| Crystal | Space group | measured | Theory | Mean atomic volume [Å³ per atom] |
|---|---|---|---|---|
| double perovskite La$_2$MgHfO$_6$ | - | - | GGA-PBE | 13.4 |
| LaWN$_3$ | C2/c | - | r²SCAN | 20.2 |
| KCrTe$_2$ | P$\bar{3}$m1 | - | r²SCAN | 29.7 |
| AsI$_2$F$_3$ | I$\bar{4}$ | - | r²SCAN+D4 | 24.8 |
| Mn$_5$O$_8$ | F$\bar{4}$3m | Mn5O8 (C2/m): volume 10.42 Å³/atom (diffraction) | GGA-PBE | 10.6 |
| Lu(CN$_2$)Cl | Fmmm | - | GGA-PBE | 20.1 |
| Sb$_4$Si$_3$S$_{12}$ | P$\bar{4}$3m | - | r²SCAN | 46.3 |
| Se2Br2 | P21/c | volume 32.36 Å³/atom (diffraction) | r²SCAN+D4 | 32.6 |